Simulation summary

Ba2VRuO6 (P4/mmm) (+3.6% shear strain between [100] and [001]) was studied in DFT (LDA) (remark: doubtful), where its net magnetic moment equals 0.1 μB/atom. ordered Sn0.3Ge0.3Si0.4 (Imm2) was studied in revPBE, where its calculated band gap equals 0.0 eV. When SrRuO3 (orthorhombic perovskite, Pnma) is measured, the saturation moment per atom is 0.32 μB (single crystal, magnetization). Within DFT (r2SCAN), cubic SrRuO3 (Pm-3m) (remark: not the ground state; doubtful) is found to have a net magnetic moment of 0.5 μB/atom. Within MS2, Cu4BiAs (P4mm) is found to have a density of states within about 0.2 eV of the Fermi level of 0.322 states/eV per atom. Within PET-OMAD-S (machine-learned potential), ordered Hf0.25Ti0.75O2 (Cm) (-0.75% biaxial strain in the (001) plane) is found to have an energy relative to the unstrained cell of 1.404 meV/atom and a mean in-plane stress, positive in tension of -2.340 GPa. ordered Hf0.5Zr0.5SSe (Pm) was studied in DFT (LDA), where its volume equals 22 Å³/atom. Within DFT (PBEsol), ordered Sc0.8In0.2N (R-3m) (+1.5% biaxial strain in the (0001) plane) is found to have a volume of 12 Å³/atom. Within DFT (PBE), PdCuNiSn (F-43m) (at 7.5 GPa) is found to have a calculated band gap of 0.0 eV.